First-principles data

Lu4PO4Cl (space group C2/m)
functional: PBE
calculated density: 8.181 g/cm³
mean distance to the closest neighbouring atom: 2.297 Å
unit cell dimension b: 3.743 Å

FeCo3Ni (space group R3m)
functional: MEAM (force field)
remark: without LO-TO splitting
highest Γ-point phonon frequency: 281 cm^-1

beta-magnesium arsenide, (10-10) in-plane biaxial strain of -1%
functional: PBE+D3(BJ)
directionally averaged hole effective mass (harmonic mean): 0.156 m0
E_strain: 1.965 meV/atom
mean in-plane stress (negative in compression): -0.967 GPa

SnGaIr2 (space group P-6m2)
functional: r2SCAN
average vF: 5.755 10⁵ m/s

ZnHgCdTe3 (space group P3m1)
functional: PBE
formation energy from the elements: -0.3 eV per atom

Ta2GaAl (space group Pmmm), -1.5% biaxial strain in the (001) plane
functional: PBEsol
distance from aluminum to the furthest atom in its first coordination sphere: 2.835 Å
relative change in the (001) interplanar spacing: 0.750 %

WC-type MoN (space group P-6m2), -3% biaxial strain in the (10-10) plane, other dimensions held
functional: PBEsol
N(E) within ~0.2 eV of EF: 0.481 states/eV per atom
average vF: 6.858 10⁵ m/s
E_strain: 57.52 meV/atom
mean in-plane stress (negative in compression): -33.36 GPa

ordered W1.5Mo1.5BP (space group Amm2), (001) in-plane biaxial strain of +2%
functional: PBEsol
distance from tungsten to the furthest atom in its first coordination sphere: 3.133 Å
relative change in the (001) interplanar spacing: -1.448 %

FeN (space group I4/mmm)
functional: PET-OMat-S (machine-learned potential)
volume: 8 A^3/atom
experimental value: FeN (F-43m): volume 9.99 Å³/atom (diffraction)

ScAlO3 (scandium aluminate) (space group C2/m), (001) in-plane biaxial strain of +0.8%
functional: MACE-MPA-0 (machine-learned potential)
E_strain: 1.547 meV/atom
mean in-plane stress (negative in compression): 2.656 GPa

Zr2AsO (space group R-3m), pressure: 7.5 GPa
functional: PBEsol
computed E_gap: 0.0 eV

B2 MgAu (space group Pm-3m), +1.2% [001] uniaxial strain
functional: PBE
N(E) within ~0.2 eV of EF: 0.290 states/eV per atom
average vF: 13.38 10⁵ m/s
E_strain: 0.112 meV/atom
uniaxial stress (+ tensile, − compressive): 0.582 GPa